Calculated properties

crystal; symmetry; system; method; remark; theoretical band-gap energy [eV]; lab value
C8H6O2; P21/c; -; LDA; -; 2.83; -
Sn₃Rh₂La₉; P3̄m1; -; r²SCAN; -; 0.00; -
cubic Laves phase Rh₂Eu; -; -; r²SCAN; -; 0.00; -
Al₅Ni₄Co; P3m1; -; r²SCAN; -; 0.00; -
MgSr₂H₆; P3̄m1; [112̄0] axis strained uniaxially by -1%; HSE; -; 3.71; -
LiCoLa₂C; P4/mmm; -; r²SCAN+rVV10; -; 0.00; -
GaYO₃; Pm3̄m; with the lattice vectors of LaGaO₃; HSE; -; 4.16; -
Ni₄Fe₂SeS₃; Cm; -; HSE; doubtful: the run may have ended in a false, metastable or unconverged electronic or spin state; 0.00; -
1T-NbSe2; P-3m1; -; MS-PBEl; -; 0.00; NbSe2 (P63/mmc): band gap = 0 eV (a metal, no gap)
LiYBaSe₃; Cmcm; -; evGW0@r²SCAN; -; 2.86; -
Al₇Cu₆Co; P2/m; -1.5% isotropic strain within the (001) plane; HSE; -; 0.00; -
ZnLuPO; R3̄m; -; r²SCAN; -; 1.36; -
La2FeHgO6; R-3; R-3 order with 57% unlike pairs; r²SCAN; -; 0.00; -
Ga₅P₂AsSb₂; I4̄m2; -; r²SCAN+rVV10; -; 0.64; -
PtRe₃; Pm3̄m; with the lattice vectors of Mn₃Pt; HSE; -; 0.00; -
Sr2Ge3S8; C2/m; -; B3LYP; -; 1.82; -
Al₆Ag₅; Immm; -; r²SCAN; -; 0.00; -
Mn₆LuSe₈; Fm3̄m; uniaxial ε_[111] = +2%, ε⊥ = 0; HSE; not the ground state; 0.00; -
V3Te4; C2/m; -; GGA-PBEsol; -; 0.00; -
NiMg₂O₄; Cmmm; -; RS-DDH; -; 3.21; -
AlLa₂Te; R3̄m; -; GGA-PBEsol; -; 0.00; -
SnRhTe; P2₁/c; -; M05-2X; -; 2.71; -
Co₂LaCaSi₄; Amm2; -; r²SCAN+rVV10; -; 0.00; -
InAu₈; I4/mmm; [110] axis strained uniaxially by -2.25%; LDA (VWN); -; 0.00; -
gold trichloride; P2₁/c; at 4 GPa; GW (G₀W₀@r²SCAN); -; 2.73; -
Zr₄CoN₅; I4/m; non-spin-polarized; r²SCAN; -; 0.00; -
Au₂B₂S₂TeSe; C2; -; DD-RSH-CAM+SOC; -; 1.04; -
GaInNa₂Te₄; Amm2; -; PBEsol+D3(BJ); -; 0.35; -
ordered Mo₀.₅W₀.₅S₂; P6̄m2; -; LDA; -; 0.74; Mo0.5W0.5S2 (alloy, P63/mmc): band gap = 1.4 eV (photoluminescence at ambient conditions)
GdNiSi; I41md; -; PBEsol+SOC; -; 0.00; -
Bi₂Au₃La₃AsH₃; R3; -; vdW-DF-cx; -; 0.47; -
Ni₂PtCoSi₅; P3m1; -; r²SCAN; -; 0.00; -